PdCs2I6 (100) surface (I4/mmm), d_slab = 4.6 Å; PET-MAD-S 1.6 (machine-learned potential); surface energy 0.1 J/m²
AlRu (R-3m), neutral Al-site vacancy, +1% biaxial strain in the (111) plane, 32-atom supercell; GGA-PBEsol; mean outward shift of the defect site's first shell of neighbours -0.071 Å; largest shift of a host atom 0.137 Å
trigonal Ti2C (11-20) surface (R-3m), d_slab = 7.7 Å; GGA-PBE; density of states within about 0.2 eV of the Fermi level 1.053 states/eV per atom
SnSO4 (Pnma); DFT-LDA; calculated band gap 3.7 eV
MnCoAs (Pmm2); PET-OMat-S (machine-learned potential); lowest optical phonon at the zone centre (negative if imaginary) 86.28 cm⁻¹
Al3CuNiCo (Amm2); EAM (force field) (remark: without LO-TO splitting); highest zone-center phonon frequency 322 cm⁻¹
Al5GaN6 (Cm), neutral Al-site vacancy (site 5 of 5), 36-atom simulation cell; GGA-PBE; net spin moment of the cell 3 μB; largest spin moment on one atom 0.543 μB
CsCl-type MnV; DFT-LDA; volume 11 Å³ per atom [lab value: volume = 12.19 Å³/atom (diffraction)]
CuAgBr2 (11-20) surface (R3m), d_slab = 8.4 Å; GGA-PBE; mean distance to the nearest neighbour 2.480 Å; distance between the film's outermost nuclei 7.081 Å; shortest distance between two atoms 2.396 Å
ordered Hf0.5Zr0.5SnSe4 (C2/m); GGA-PBE; density 5.710 g/cm³; mean distance to the nearest neighbour 2.710 Å; lattice constant a 13.48 Å; lattice constant b 7.809 Å; lattice constant c 7.585 Å; β of the conventional cell 123.9 °
SnOsS (100) surface (Pmn2_1), d_slab = 4.6 Å; GGA-PBEsol; mean distance to the nearest neighbour 2.379 Å; distance between the film's outermost nuclei 3.336 Å; shortest distance between two atoms 2.232 Å
ordered Hf0.25Ti0.75N (Cmmm), Bi substitutional on Ti (site 1 of 2), 1/12 substitution; r2SCAN meta-GGA; substitution energy 8.8 eV
CrTaO4 (I41md); GGA-PBEsol; largest spin moment on one atom 2.321 μB
ScAl5N6 (C2/m), (010) surface, 8.8 Å film; vdW-DF-cx; electron affinity 4.0 eV
ZrSi2 (Cmcm), neutral B interstitial, 30-atom cell, Si-rich; DFT-LDA (remark: doubtful: it includes the strain energy of another functional's geometry); formation energy 2.3 eV
PtGe2 (Pnnm); GGA-PBE; calculated band gap 0.0 eV [lab value: band gap = 0 eV (metallic, no gap)]
ZnS2 (001) surface (Pa-3), d_slab = 9.0 Å; HSE06@PBE; ionization potential 5.8 eV
TiSi (Cmmm), ε_biaxial = +1.2%, strain plane (100); GGA-PBEsol; lattice constant a 3.570 Å; lattice constant b 4.176 Å; lattice constant c 3.831 Å
ordered Ge0.75Sn0.25 (10-10) surface (P-3m1), 10.8 Å thick hydrogen-passivated film; GGA-PBEsol; electron affinity 4.0 eV
hcp Al (11-20) surface, d_slab = 9.9 Å; SCAN; work function 4.2 eV [lab value: Al (phase not stated): work function = 4.2 eV (average over surfaces)]
ordered Hf0.75Zr0.25SiC2 (Cm); PET-MAD-S 1.6 (machine-learned potential); formation energy -0.2 eV per atom
HgCuBa2S4 (P4/mmm), Se substitutional on S (5-fold site), 1/16 substitution; GGA-PBEsol (remark: doubtful); density of states within about 0.4 eV of the Fermi level 0.118 states/eV per atom
ordered In0.5Al0.5P0.5As0.5 (010) surface (Cc), d_slab = 12.2 Å; GGA-PBEsol; electron affinity 4.2 eV
InPd (P4/mmm), Hg substitutional on In, +1% equibiaxial strain parallel to (001), Hg doping level 12.5%; GGA-PBE; density of states within about 0.4 eV of the Fermi level 0.392 states/eV per atom
ordered ZnSe0.75S0.25 (P-43m); Stillinger-Weber (force field); energy of mixing from ZnS and ZnSe in the F-43m structure 5.828 meV/atom
Hf2CrCN2 (P3m1), neutral C-on-N antisite (next to 6 Hf), 24-atom supercell, elemental reference states; GGA-PBEsol; formation energy 1.8 eV
IrRhO4 (Cmmm); GGA-PBE; density of states within about 0.4 eV of the Fermi level 0.484 states/eV per atom
ordered CdS0.6Te0.4 (I-4m2); GGA-PBE; shear modulus (Hill average) 15.15 GPa; Young's modulus (Hill average) 40.88 GPa; elastic constant C11 72.16 GPa; elastic constant C12 26.94 GPa; elastic constant C13 38.98 GPa
chalcopyrite GaAgS2; MACE-MPA-0 (machine-learned potential); volume 22 Å³ per atom [lab value: volume = 21.15 Å³/atom (diffraction)]
t-Te (10-11) surface, d_slab = 11.6 Å; DFT-LDA; mean distance to the nearest neighbour 2.870 Å; distance between the film's outermost nuclei 10.03 Å; shortest distance between two atoms 2.723 Å
PbAg2GeS4 (Aem2); DFT-LDA; density of states within about 0.4 eV of the Fermi level 0.125 states/eV per atom
SnPbO2 (P4/nmm), isolated sheet, 4-layer slab; optB86b-vdW; ionization potential 4.9 eV